According to DFT (PBEsol), tetragonal Ti4MoCu3 (P4/mmm) (remark: without LO-TO splitting) has a highest optical phonon frequency at Γ of 281 cm⁻¹. According to hybrid DFT (HSE06), tetragonal ScPt6Al (P4/mmm) has a density of states within about 0.2 eV of the Fermi energy of 0.493 states/eV per atom. According to hybrid DFT (HSE06), tetragonal BSi2As (I-42d) (-0.75% biaxial strain parallel to (001)) has an ε_⊥ (normal to the (001) plane) of 0.483 %. At the hybrid DFT (HSE06) level, rhombohedral Sr2PtPd3 (R-3m) shows a lowest optical phonon frequency at Γ (imaginary shown as negative) of 68.53 cm⁻¹. According to DFT-LDA, monoclinic AlGaTe3 (Cc) (-2% biaxial strain parallel to (100)) has a theoretical lowest direct bandgap of 0.518 eV. According to hybrid DFT (HSE06), hexagonal NaBeBi (P63/mmc) has a theoretical band-gap energy of 1.29 eV. According to DFT (PBEsol), La2Ru4ZnSn3 (P-4m2) (remark: without LO-TO splitting) has a highest optical phonon frequency at Γ of 243 cm⁻¹. According to rVV10, corundum-type V2O3 (R-3c) (+2.4% uniaxial strain along [0001]) has a theoretical band-gap energy of 0.00 eV. Measurements on unstrained V2O3 (C2/c) find a band gap of 0.6 eV (at an unstated temperature). According to hybrid DFT (HSE06), triclinic ScInTeS5 (P1) has a theoretical lowest direct bandgap of 2.771 eV, a modulus of rigidity (Hill average) of 9.63 GPa, a modulus of elasticity (Hill average) of 24.34 GPa, a VRH Poisson's ratio of 0.263, a longitudinal acoustic velocity (polycrystalline average) of 3.079 km s⁻¹ and a transverse sound velocity v_t of the polycrystalline aggregate of 1.745 km s⁻¹. At the SevenNet-l3i5 (machine-learned potential) level, Zr6PtBiSb (P-6) shows a modulus of rigidity (Hill average) of 27.32 GPa, a modulus of elasticity (Hill average) of 75.66 GPa, a frequency of the highest optical mode at Γ in the computed cell of 205.1 cm⁻¹, a Zr6PtSb2–Zr6PtBi2 mixing energy (P-62m endmembers as reference) of -5.221 meV atom⁻¹, a VRH Poisson's ratio of 0.385 and a longitudinal acoustic velocity (polycrystalline average) of 4.083 km s⁻¹. According to DFT (r2SCAN), monoclinic K2AuCuSe2 (C2/m) has a ⟨d⟩ from the K site to its 9 NNs of 3.506 Å. At the r2SCAN-L level, monoclinic TaNbPt2Pd8 (C2/m) shows a density of states within about 0.4 eV of the Fermi energy of 0.653 states/eV per atom. According to DFT-LDA, Sc3GaN4 (I4/mmm) (on the lattice of Sc3InN4) has a theoretical lowest direct bandgap of 0.530 eV. According to EV93, rhombohedral Ga2Se2Te (R3m) (at the lattice parameters of Sb2Se2Te) has a density of states within about 0.2 eV of the Fermi energy of 0.328 states/eV per atom. At the r2SCAN+rVV10 level, Al3AsSb2 (I-4m2) (+3% uniaxial strain along [001]) shows a mean atomic volume of 27.3 Å^3/atom. According to PET-OMat-S (machine-learned potential), monoclinic niobium diphosphide (NbP2) (C2/m) (+0.5% biaxial strain parallel to (001)) (remark: without LO-TO splitting) has a highest optical phonon frequency at Γ of 388 cm⁻¹. According to DFT-LDA, tetragonal BaCuSn (P4/nmm) has a formation energy of -0.40 eV per atom. At the HSE12s level, trigonal VZr2Se6 (P-31m) (remark: doubtful: the run may have ended in a false, metastable or unconverged electronic or spin state) shows a density of states within about 0.4 eV of the Fermi energy of 0.298 states/eV per atom, a spin polarization P close to the Fermi level of 29.03 % and a largest local magnetic moment (spin contribution) of 1.886 μ_B. At the SevenNet-0 (machine-learned potential) level, orthorhombic PbTi2SnO6 (Amm2) shows a mean atomic volume of 14.2 Å^3/atom. At the WC level, MgCuGa (I4mm) shows a density of states within about 0.2 eV of the Fermi energy of 0.301 states/eV per atom and an avg. Fermi velocity v_F of 10.32 10⁵ m/s. At the DFT (PBEsol) level, trigonal KSrBiI6 (P312) shows a mean atomic volume of 46.9 Å^3/atom. According to DFT (r2SCAN), hexagonal germanium carbide (GeC) (P-6m2) (-3% biaxial strain parallel to (0001)) has a lowest optical phonon frequency at Γ (imaginary shown as negative) of 102.6 cm⁻¹. According to DFT (PBEsol), rhombohedral Na4LiI5 (R-3m) has a compression modulus of 18 GPa. According to vdW-DF-cx, Ti2N (Cmcm) has a density of states within about 0.2 eV of the Fermi energy of 0.502 states/eV per atom. At the hybrid DFT (HSE06) level, monoclinic PbSbTe3 (P21/m) shows a theoretical band-gap energy of 0.00 eV. At the SOGGA11 level, cubic TaMoNiAl (F-43m) (remark: without LO-TO splitting) shows a highest optical phonon frequency at Γ of 269 cm⁻¹. According to hybrid DFT (HSE06), rhombohedral Ba2LaRuO6 (R-3) (remark: not the ground state) has a theoretical band-gap energy of 2.23 eV. According to optB88-vdW, hexagonal lithium peroxide (LiO) (P-62m) has a mean atomic volume of 8.4 Å^3/atom. Experiment gives LiO (P63/mmc) a volume of 8.47 Å³/atom (diffraction). According to DFT (r2SCAN), trigonal CsKTiF6 (P312) (at the lattice parameters of CsKZrF6) (remark: without LO-TO splitting) has a highest optical phonon frequency at Γ of 581 cm⁻¹. According to DFT (PBEsol), rhombohedral Ca4As2BrI (R-3m) has a static relative permittivity of 13.3. At the DFT (r2SCAN) level, rhombohedral Al4NAs2P (R3m) shows a formation energy of -0.59 eV per atom. According to DFT (PBEsol), orthorhombic Si2CN4 (Aea2) has a lowest optical phonon frequency at Γ (imaginary shown as negative) of 94.54 cm⁻¹.